First-principles data

| Crystal | Symmetry | System | Functional | Remark | Result | observed |
|---|---|---|---|---|---|---|
| SiAs | P63/mmc | - | r2SCAN meta-GGA | - | theoretical bandgap energy 0.96 eV | SiAs (C2/m): band gap = 1.45 eV (powder, diffuse reflectance) |
| tetragonal Cs2PdGeO4 | P4_2/m, no. 84 | - | r2SCAN meta-GGA | - | theoretical bandgap energy 1.03 eV | - |
| Nd2NiO4 | Immm | - | r²SCAN+U | - | K0 148 GPa | - |
| rhombohedral Ge3Ir2S3 | R-3, no. 148 | - | r2SCAN meta-GGA | - | mass per unit volume 7.96 g/cm3; formation energy with respect to competing phases 96 meV atom⁻¹; cohesive energy per atom 4.84 eV per atom | IrGe1.5S1.5 (alloy, skutterudite-type): density = 8.12 g/cm³ (298 K, X-ray diffraction) |
| monoclinic LaBi6SbS12 | P2_1/m, no. 11 | - | r²SCAN+rVV10 | - | elongation of the Wulff shape 1.38; flatness of the equilibrium crystal shape 1.19; fractional area of the dominant set of symmetry-equivalent faces on the Wulff polyhedron 24 %; weighted surface energy of the Wulff shape 0.42 J/m²; E_f of a 5 nm nanoparticle -0.595 eV per atom; sphericity of the Wulff shape 0.88 | - |
| orthorhombic manganese iron silicide (Mn2Fe7Si3) | Cmcm, no. 63 | (310) surface plane | r2SCAN meta-GGA | perhaps lowered by a distortion | surface energy σ 1.73 J/m² | - |
| GaTe | Cmc21 | (001) surface | r²SCAN+D4 | - | surface energy σ 0.11 J/m² | - |
| orthorhombic hafnium platinum boride (Hf10Pt3B17) | Amm2, no. 38 | - | r2SCAN meta-GGA | - | net magnetization 0.00 μB per atom | - |
| monoclinic AlZr3GeSiSe3 | Pm, no. 6 | - | r2SCAN meta-GGA | - | ΔHf -1.16 eV per atom | - |
| monoclinic ZnNi12O6(OH)10F4 | C2/m, no. 12 | - | r²SCAN+U, with faces that a learned potential relaxed and DFT didn't | - | E_f (5 nm NP, from slabs relaxed by MLIP, not DFT) -1.318 eV per atom | - |
| triclinic lanthanum bismuth oxide (La2Bi4O9) | P1, no. 1 | - | r2SCAN meta-GGA | - | K0 28 GPa | - |
| tetragonal Ge2SiO6 | P4_2/mnm, no. 136 | - | DD-r²SCANH with spin-orbit coupling | - | theoretical bandgap energy 6.20 eV | - |
| rhombohedral calcium dysprosium tantalum oxide (Ca2DyTaO6) | R3, no. 146 | (11-20) surface plane, against: GaAs | r2SCAN meta-GGA | a learned potential puts a cut that couldn't be used 0.33 J/m² lower; 4f levels left out | depth of the valence band maximum below the vacuum level in semilocal DFT 6.76 eV; semilocal electron affinity χ = E_vac − EC 1.57 eV | - |
| orthorhombic Cs7CuPt4Br8Cl16 | Cmm2, no. 35 | - | HSEsol | - | ΔHf -1.23 eV per atom | - |
| tetragonal titanium nitride (Ti8N5) | P-4m2, no. 115 | (100) surface plane | r2SCAN meta-GGA | - | surface energy σ 1.80 J/m² | - |
| tetragonal Sr2HfGeO6 | I4/m, no. 87 | Ru in an interstitial position (Ru_i) | r²SCAN, against HSE06's band edges | - | donor energy level below the bottom of the conduction band 3.22 eV; depth ΔE of the deepest defect level from the closer of Ec and Ev 3.17 eV | - |